DFT results

Q: What does BLYP give for Pb2MoWO8 in I-4?
A: The atomic volume is 16.4 A^3/atom.

Task: estimate the PET-MAD-S 1.6 (machine-learned potential) result for HZO (HfZrO4) in Pc.
Answer: atomic volume 11.7 A^3/atom

Q: What does DFT (PBEsol) give for In3AlGa2Zn3O12 in Cm?
A: The atomic volume is 11.5 A^3/atom.

Experimentally, CaTiO3 (I4/mcm) has a volume of 11.76 Å³/atom (298 K, diffraction).
Q: What does DFT (PBE) give for tetragonal calcium titanate?
A: The atomic volume is 11.4 A^3/atom.

Task: estimate the SevenNet-l3i5 (machine-learned potential) result for BaSrHfZrO6 in Cm.
Answer: atomic volume 14.6 A^3/atom

Q: What does r2SCAN meta-GGA give for Cd4S2SeTe in Pm?
A: The atomic volume is 28.6 A^3/atom.

Experiment gives PtGe2 (Pnnm) a volume of 17.39 Å³/atom (diffraction).
Q: What does DFT (PBEsol) give for PtGe2 in Pnnm?
A: The atomic volume is 17.5 A^3/atom.

Task: estimate the Stillinger-Weber (force field) result for Cd4Hg4Te7Se in P3m1.
Answer: atomic volume 33.0 A^3/atom

Task: estimate the DFT (PBEsol) result for Ti2WSi2Ge4 in C2.
Answer: atomic volume 14.7 A^3/atom

Task: estimate the PET-OMat-S (machine-learned potential) result for Ti3Cu2Al in Pmmn.
Answer: atomic volume 15.1 A^3/atom

Experiment gives Li3N (P6/mmm) a volume of 11.36 Å³/atom (diffraction).
Task: estimate the DFT (PBEsol) result for alpha-lithium nitride.
Answer: atomic volume 10.9 A^3/atom

Task: estimate the r2SCAN meta-GGA result for CdBiS2I in C2/m.
Answer: atomic volume 27.5 A^3/atom